Simulation summary

r2SCAN, for the best-conducting or the mean polarisation run on CaMg4Ir (Cmcm) finished: lowest plasmon excitation energy (polarization-averaged or polarized along the best-conducting direction) = 9.13 eV
DFT (r2SCAN) run on Be2GeSiAs4 (100) (I-4) finished: γ_surf = 1.07 J m-2
DFT (r2SCAN) run on NpRu6Al5 intermetallic (Cmmm) finished: G = 87 GPa, modulus of elasticity = 229 GPa
r2SCAN+rVV10 run on Ga2SiTe (I-42d) finished: mean atomic volume = 25.5 Å³/atom
linear response in r2SCAN run on Ca3RhGa3 intermetallic (Imm2), spin-orbit: if heavy finished: electron-phonon coupling strength from r²SCAN with any correction for spin-orbit interaction = 0.45
r2SCAN+rVV10 run on monoclinic Cu2GeS3 finished: heat of formation = -0.41 eV per atom [experiment: formation enthalpy = -213.7 kJ/mol (298 K, EMF with Cu4RbCl3I2 solid electrolyte)]
DFT (r2SCAN) run on Ti6C2N (P42/mnm) finished: mean atomic volume = 12.8 Å³/atom
DFT (r2SCAN) run on beta-Zn3As2O6 finished: bulk modulus B0 = 33 GPa
TASK run on silver beryllium tin sulfide (Ag2BeSnS4) (I-4) finished: calculated Eg,dir^TASK − Eg,fund^TASK = 0.00 eV
DFT (r2SCAN) run on silver cadmium oxide (Ag2CdO4) (I41/amd) finished: magnetization M = 0.00 μ_B/atom
r2SCAN+U, quasi-harmonic to first order run on hafnium vanadium oxide (HfVO4) (C2/m) finished: average linear thermal expansion coefficient at 300 K (r2SCAN+U) = 1.8 10⁻⁶/K, mean αL (r²SCAN+U, 300–1000 K) = 3.0 10⁻⁶/K, mean Grüneisen coefficient at 300 K using Hubbard-corrected r2SCAN = 0.34, r2SCAN+U thermal pressure coefficient at 300 K = 0.81 MPa/K
r2SCAN with the gap of HSE06, with independent particles run on chalcopyrite CuAlSe2 finished: optical constant k of the film at 193 nm = 1.01, film refractive index at 193 nm = 2.91